Simulation summary

formula  symmetry  system  functional  remark  result  lab value
Ge₂PBr  -  neutral phosphorus on the bromine site in a sheet, +2% in-plane biaxial strain, 32-atom supercell  HSE06@PBE  doubtful  ionization potential 5.62 eV  -
hexagonal TiMgB₄  P6/mmm  -  PET-MAD-S 1.6 (machine-learned potential)  -  shear modulus (Hill average) 147.8 GPa; Young's modulus (Hill average) 334.1 GPa; elastic constant C11 429.0 GPa; elastic constant C12 20.87 GPa; elastic constant C13 37.33 GPa; elastic constant C33 315.5 GPa  -
hexagonal Al₃Mg₂La  P6/mmm  zinc incorporated on the magnesium sublattice, 1 out of 12  GGA-PBEsol  -  density of states within about 0.4 eV of the Fermi level 0.481 states/eV per atom  -
quartz (silica)  P3₂21  (0001) face, t_film = 12.7 Å  HSE06@PBE  -  computed smallest direct gap 5.755 eV  bulk SiO2 (P42/mnm): optical gap = 8.75 eV (single crystal, 290 K, optical absorption threshold)
wurtzite lithium chloride(101̄0) surface  -  t_film = 6.8 Å  DFT-LDA  -  ionization potential 7.76 eV  -
CdI2-type magnesium iodide  -  2D slab, number of layers: 1  CHGNet 0.3.0+D3(BJ) (machine-learned potential)  -  cleavage energy 0.27 J/m²  -
tetragonal TlRbO(100) surface  P4/nmm  t_film = 12.7 Å  HSE06@PBE  -  electron affinity 3.02 eV  -
trigonal Al₃Cu₂(0001) surface  P3̄m1  t_film = 15.0 Å  GGA-PBEsol  -  density of states within about 0.2 eV of the Fermi level 0.309 states/eV per atom  -
orthorhombic VMoTe₄  Pmma  2D slab, number of layers: 1  DFT-LDA  doubtful: it includes the strain energy of another functional's geometry  energy of formation -0.15 eV per atom  -
Ni  Fm-3m  (001) surface, 21.1 Å film  PET-OMat-S (machine-learned potential)  -  surface energy 2.44 J/m²  Ni (Fm-3m): mean surface energy = 2.28 J/m² (solid-vapor surface)
hexagonal ordered In₀.₅Al₀.₂₅Ga₀.₂₅Sn₂P  P6̄m2  -  DFT-LDA  doubtful: it includes the strain energy of another functional's geometry  energy of mixing from InAlSn4P2 and InGaSn4P2 in the P-6m2 structure -0.269 meV/atom  -
rhombohedral ordered Cs₀.₂₅K₀.₇₅Cl(112̄0) surface  R3̄m  t_film = 11.6 Å  GGA-PBE  -  mean distance to the nearest neighbour 3.154 Å; distance between the film's outermost nuclei 9.802 Å; shortest distance between two atoms 3.066 Å  -
Cu2Sb  P4/nmm  (001) surface, 12.3 Å film  r2SCAN+SOC  -  work function 4.66 eV  -
cubic tin disulfide  Pa3̄  -  revTPSS  doubtful: it includes the strain energy of another functional's geometry  energy of formation -0.25 eV per atom  SnS2 (P-3m1): formation enthalpy = -167 kJ/mol (298 K)
NiAgAl2  R3m  -  EAM (force field)  doubtful: it relaxed to a cell whose proportions differ from the given one's by over 8%  elastic constant C44 32.55 GPa; Poisson's ratio (Hill average) 0.348; longitudinal speed of sound in a polycrystal 5.127 km/s; transverse speed of sound in a polycrystal 2.475 km/s; elastic Debye temperature 332.2 K  -
trigonal Mg₂CaSb₂(0001) surface  P3̄m1  t_film = 7.5 Å  HSE06@PBE  -  ionization potential 4.31 eV  -
rhombohedral ordered In₀.₅Ga₀.₅P  R3m  zinc incorporated on the indium sublattice (site 1 of 2), 1 out of 8  GGA-PBEsol  -  substitution energy 0.27 eV  -
rhombohedral CdCaF₄(112̄0) surface  R3̄m  t_film = 5.7 Å  GGA-PBEsol  -  surface energy 0.64 J/m²  -
thortveitite-type yttrium pyrosilicate(110) surface  -  t_film = 16.3 Å  HSE06@PBE  -  electron affinity 1.75 eV  -
orthorhombic ordered Sc₀.₆Al₀.₃In₀.₁N  Amm2  -  PET-OMat-S (machine-learned potential)  doubtful: the cell and its end members may not have kept one structure  energy of mixing from Sc3In2N5 and Sc3Al2N5 in the I4/mmm structure 13.08 meV/atom  -
monoclinic NiCoHfSi₂(010) surface  C2/m  t_film = 3.7 Å  r2SCAN meta-GGA  -  surface energy 2.33 J/m²  -
C-type lutetium pyrosilicate  -  -  GGA-PBEsol  doubtful: it includes the strain energy of another functional's geometry  energy of formation -3.22 eV per atom  -
tetragonal V₄TiSi₃(101) surface  I4/mcm  t_film = 8.5 Å  GGA-PBE  -  surface energy 2.05 J/m²  -
monoclinic Ga₄In₂AsSb₅  Pm  neutral gallium vacancy defect (site 3 of 4), relative to the pure elements, supercell of 24 atoms  DFT-LDA  doubtful: it includes the strain energy of another functional's geometry  defect formation energy 1.97 eV  -